Computed values

When PrAs (Fm-3m) is calculated with revPBE, the lattice constant a is 6.128 Å. In the lab, it shows a = 6.01 Å (NaCl type, 298 K).
We ran B3LYP on PbHfO3 (Pbam) and found that its lattice constant a is 5.951 Å, its lattice constant b is 11.834 Å and its lattice constant c is 8.274 Å. Measurements on it find a = 5.84, b = 11.7, c = 8.19 Å (single crystal, 295 K, single-crystal X-ray diffraction, on the paper's own axes).
When cubic SiV₃ is calculated with MACE-MPA-0 (a learned potential that was trained on PBE), at its own relaxed structure and not DFT's, the formation energy is -0.46 eV/atom. In experiments on it, the formation enthalpy is -150.62 kJ/mol, or -0.39028 eV/atom (298 K).
When trippkeite (As₂CuO₄) is calculated with BEEF-vdW, Reuss's bound, as under hydrostatic pressure, the bulk modulus is 11 GPa.
When Na2Mg(CO3)2 (R-3) is calculated with SCAN, the formation energy is -2.08 eV/atom.
We ran optB86b-vdW on B2 RhAl (Pm-3m) and found that its volume is 13.3 Å³/atom.
We ran r2SCANh on monoclinic Al₂O₄Sr (on the r2SCAN structure) and found that its computed band gap is 5.76 eV. Measurements on Al2O4Sr (P21) find an optical gap of 6.5 eV (onset of fundamental absorption in VUV spectra).
When BiMn₂O₅ (Pbam) is calculated with r2SCAN+D3, the lattice constant a is 7.494 Å, the lattice constant b is 8.540 Å and the lattice constant c is 5.721 Å. In experiments on it, a = 7.54, b = 8.534, c = 5.766 Å (diffraction, on the paper's own axes).